Computed values

compound  space group  system  functional  remark  result  measured
MoS2  -  sheet  r2SCAN meta-GGA  -  IP 6.09 eV  -
W3Te4S2  -  freestanding sheet  GGA-PBEsol  -  enthalpy of formation -0.35 eV atom⁻¹  -
tetragonal InBi  P4/nmm  -  PET-OMAD-S (machine-learned potential)  -  average volume per atom 29.0 Å^3/atom  volume = 29.88 Å³/atom (diffraction)
monoclinic In2GaAl3P6  Cm  neutral vacancy on the Al sublattice (V(Al)) (site 2 of 2), 36-site supercell  r2SCAN meta-GGA  doubtful: the moment doesn't fit the electron count, so bands are partly filled on this k-mesh  total spin magnetic moment of the cell 1.556 μB; largest atomic spin magnetic moment 0.259 μB  -
3C-GaP  -  (110) surface plane, film thickness 9.6 Å  r2SCAN meta-GGA  doubtful: it includes the strain energy of another functional's geometry  surface energy 0.91 J m-2  surface energy = 1.9 J/m² (zinc-blende, (110) face)
VPt3  Pm-3m  (111) surface, 6.8 Å film  SevenNet-l3i5 (machine-learned potential)  -  surface energy 1.52 J m-2  -
Nb8C7N  P-3m1  -  SevenNet-0 (machine-learned potential)  -  bulk modulus B0 293 GPa  -
rhombohedral Ga2AsSb  R3m  (11-20) surface plane, film thickness 10.4 Å  GGA-PBEsol  -  IP 4.69 eV  -
monoclinic Cd5HgS6  Cm  (010) surface plane, film thickness 6.3 Å  GGA-PBE  -  electron affinity χ 4.29 eV  -
MnFe3  Cmmm  Co substituting for Mn, 11.1% Co  GGA-PBE  doubtful  mean density of states in a window of roughly ±0.4 eV centred on EF 1.059 states/eV per atom; spin polarization near EF 25.61 %; total spin magnetic moment of the cell 66.95 μB; largest atomic spin magnetic moment 2.364 μB  -
orthorhombic Pd2Si  Pnma  neutral vacancy on the Pd sublattice (V(Pd)) (4-fold site), Pd-rich environment, 24 atoms per supercell  GGA-PBEsol  -  defect formation enthalpy ΔHf 1.75 eV  -
trigonal Si2CGe  P3m1  -  r2SCAN meta-GGA  doubtful  mean density of states in a window of roughly ±0.4 eV centred on EF 0.126 states/eV per atom  -
orthorhombic MnAs  Pnma  -  GGA-PBEsol  -  total magnetic moment per atom 0.79 μB per atom  MnAs (phase not stated): saturation moment per atom = 1.7 μB (saturation moment at 0 K)
Bi2S3  -  substitutional P impurity at the S site (P(S)) (3-fold site) in a sheet, P doping level: 4.76%  PBE+D3(BJ)  doubtful  E_vac − EF 6.25 eV  -
cubic HfCr3N4  Pm-3m  -  GGA-PBEsol  not the ground state  spin polarization near EF 46.32 %; largest atomic spin magnetic moment 2.369 μB  -
cubic Laves phase HfMo2  -  substitutional Zr impurity at the Hf site (Zr(Hf)), substituted fraction x = 1/8  r2SCAN meta-GGA  doubtful: it includes the strain energy of another functional's geometry  substitutional energy 0.10 eV  -